Simulation summary

IrNi3As3Se5 (P1, no. 1), (001) face by r²SCAN -> surface energy 0.70 J/m²
La5Zn3P3O5Br2 (P4/nmm), (001) surface by r²SCAN+rVV10 -> surface energy 0.20 J/m²
K2NiF4-type MgRb2F4 (I4/mmm, no. 139) by r²SCAN+rVV10 -> ΔEf -3.42 eV atom⁻¹
CdAsSe2Br (C2/m), Ge on As's site by the study of a defect (r²SCAN+rVV10, against HSE06's band edges) -> dopant defect formation energy with EF at the centre of the gap 0.43 eV
ZnMnO3 (R-3) by r²SCAN -> crystal density 5.75 g/cm³, E_compound − E_competing phases 8 meV atom⁻¹, cohesive energy Ec 4.53 eV atom⁻¹
Hf3Sc5 (P-6m2, no. 187), (0001) face by PET-MAD -> non-dissociative CH4 adsorption energy for structures optimised and evaluated with a machine-learning interatomic potential -0.25 eV
NbBiNa2O6 (R-3, no. 148) by HSE06 -> computed band-gap energy 3.35 eV
tetragonal InLiO2, (100) face by r²SCAN -> ionization energy 5.62 eV
TiMn2Sr6Ge3O18 (P3m1, no. 156) by r²SCAN -> largest atomic magnetic moment 2.42 μB, μ_0M_s 0.00 T, energetic preference for ferromagnetism over the lowest-lying alternative ordering -56 meV per magnetic atom
InCdPSe (R3m, no. 160) by r²SCAN+rVV10 -> ΔEf -0.52 eV atom⁻¹
Li17N6H (P31m, no. 157) by HSE06 -> volume 8.5 Å3/atom
Fe2O3 (Ia-3, no. 206) by r²SCAN+U -> K0 202 GPa [measured: Fe2O3 (corundum, R-3c): bulk modulus = 206.6 GPa]
AlCaNaGeO5 (P21, no. 4) by r²SCAN -> ΔEf -2.56 eV atom⁻¹
Al2Zr6Sc3Ge6Te (Pmmn, no. 59) by r²SCAN+rVV10 -> rigidity modulus 62 GPa, modulus of elasticity in tension 154 GPa
LiBaAgSnS4 (I-4) by r²SCAN+rVV10 -> rigidity modulus 19 GPa, modulus of elasticity in tension 50 GPa
Ni3Fe2 (C2/m, no. 12), H_i center by r²SCAN -> ΔM_tot of the cell on adding one H atom -0.25 μB, loss of net moment upon insertion of a single hydrogen atom 0.25 μB
ZnSr2O3 (Immm, no. 71), (411) face by r²SCAN -> surface energy 0.99 J/m²
B1 MgS by r²SCAN+rVV10 -> ΔEf -1.71 eV atom⁻¹ [measured: formation enthalpy = -345 kJ/mol (298 K, thermochemical tables)]
ZrPtBa3Se4S2 (Cc, no. 9) by r²SCAN -> K0 40 GPa
AgMg3 (P63/mmc, no. 194) by r²SCAN -> ΔEf -0.11 eV atom⁻¹
Mg2BaI6 (P-31m, no. 162) by r²SCAN -> total magnetic moment per atom 0.00 μB/atom
NiFeZr4Ru3Te4 (P-43m) by r²SCAN+rVV10 -> computed lowest direct bandgap 0.17 eV
AlReTi2 (Pmma, no. 51) by r²SCAN -> ΔEf -0.53 eV atom⁻¹
SnTe (Pnma, no. 62) by r²SCAN+rVV10 -> volume 32.4 Å3/atom [measured: SnTe (Fm-3m): volume = 31.55 Å³/atom (diffraction)]
Tm4Si2O7S3 (I41/amd, no. 141) by r²SCAN -> volume 13.9 Å3/atom [measured: volume = 14.05 Å³/atom (diffraction)]
GaCu6O8 (Immm, no. 71) by r²SCAN+U+rVV10 -> volume 12.2 Å3/atom
Cr3Pt2N2 (P-3m1) by GGA-PBEsol -> K0 321 GPa
RbTa8B2Te8 (Pmn21) by r²SCAN -> particle elongation (Gibbs–Wulff construction) 7.52, equilibrium crystal shape (ECS) flatness 1.51, percentage of total facet area from the dominant form in the equilibrium morphology 76 %, E_form (5 nm NP) -0.569 eV atom⁻¹
Zr4BN2 (Cmcm, no. 63) by r²SCAN -> total magnetic moment per atom 0.00 μB/atom
Cr2AgAs2S4 (R-3m, no. 166) by r²SCAN -> K0 56 GPa
Sc2Si2Te3Se3 (P1, no. 1) by r²SCAN -> ΔEf -1.00 eV atom⁻¹
Na8WO6 (R-3) by r²SCAN -> volume 16.0 Å3/atom